Simulation summary

When the (11-20) surface of Al2CS (R3m) (8.5 Å film) is calculated with GGA-PBEsol, the surface energy is 1.16 J/m².

When CsH2PO4 (P21/m) is calculated with GGA-PBEsol, the lattice constant a is 4.874 Å, the lattice constant b is 6.260 Å and the lattice constant c is 7.814 Å. As measured, CsH2PO4 (P21/m) has a = 7.912, b = 6.383, c = 4.88 Å (X-ray diffraction, on the paper's own axes).

We ran GGA-PBE on the (110) surface of fluorite CdF2 (Fm-3m) (7.5 Å film) and found that its ionization potential is 7.17 eV. In the lab, CdF2 (Fm-3m) shows an ionisation energy of 11.7 eV (photoemission threshold, Ar-sputtered and annealed surface, UPS).

When the (010) surface of Na2Te (Pnma) (4.8 Å film) is calculated with PBE0@PBE, the electron affinity is 1.59 eV.